Q: What does DFT-PBEsol give for Sr3CaF8 [I4/mmm]?
A: The computed width of the largest electronic gap close to E_F is 6.916 eV and the computed HOMO-LUMO gap is 6.916 eV.

Task: estimate the HISS result for a 2D form of ZrP2O6F2.
Answer: computed width of the largest electronic gap close to E_F 7.138 eV and computed HOMO-LUMO gap 7.138 eV

Experimentally, undoped ZnAl2Se4 (I-4) has a band gap of 3.52 eV (13 K, optical energy gap).
Task: estimate the hybrid DFT (HSE06) result for a Te-on-Se substitution in ZnAl2Se4 [I4_1/amd] (site fraction 1/32).
Answer: computed width of the largest electronic gap close to E_F 2.266 eV and computed HOMO-LUMO gap 2.266 eV

Task: estimate the r²SCAN+D3(BJ) result for Be2HgZn3Te6 [Cm].
Answer: computed width of the largest electronic gap close to E_F 1.488 eV and computed HOMO-LUMO gap 1.488 eV

Task: estimate the hybrid DFT (HSE06) result for a neutral O monovacancy in CaBi2O6 [P-31m] (27 atoms per supercell).
Answer: computed width of the largest electronic gap close to E_F 1.978 eV and computed HOMO-LUMO gap 1.978 eV

Q: What does DFT (LDA) give for a neutral Cd interstitial in MgCdZn4O6 [P3] (36 atoms per supercell)?
A: The computed width of the largest electronic gap close to E_F is 0.419 eV and the computed HOMO-LUMO gap is 0.000 eV.

When undoped GaP (F-43m) is measured, the band gap is 2.35 eV (an indirect gap, at 1.3 K).
Task: estimate the hybrid DFT (HSE06) result for a Se-on-Ga substitution in zinc-blende GaP (site fraction 1/16) (remark: doubtful).
Answer: computed width of the largest electronic gap close to E_F 0.634 eV

Task: estimate the hybrid DFT (HSE06) result for Bi substituting for Cd (site 2 of 2) in Cd2Zn3Se5 [R3m] (1 in 6) (remark: doubtful: the run may have ended in a false, metastable or unconverged electronic or spin state).
Answer: computed width of the largest electronic gap close to E_F 1.696 eV

Task: estimate the DFT (r2SCAN) result for a S-on-Cl substitution (2-fold site) in KMnCl3 [I4/mcm] (site fraction 1/24).
Answer: computed width of the largest electronic gap close to E_F 2.001 eV and computed HOMO-LUMO gap 0.631 eV

Task: estimate the optB88-vdW result for P substituting for Se (site 2 of 2) in W2SeTe3 [Cm] (1 in 4).
Answer: computed width of the largest electronic gap close to E_F 0.345 eV and computed HOMO-LUMO gap 0.000 eV

Q: What does HISS give for Ba4Hf3TiO12 [Amm2]?
A: The computed width of the largest electronic gap close to E_F is 5.208 eV and the computed HOMO-LUMO gap is 5.208 eV.

Task: estimate the LC-ωPBE result for BaCuCoF6 [C2] (remark: doubtful).
Answer: computed width of the largest electronic gap close to E_F 8.827 eV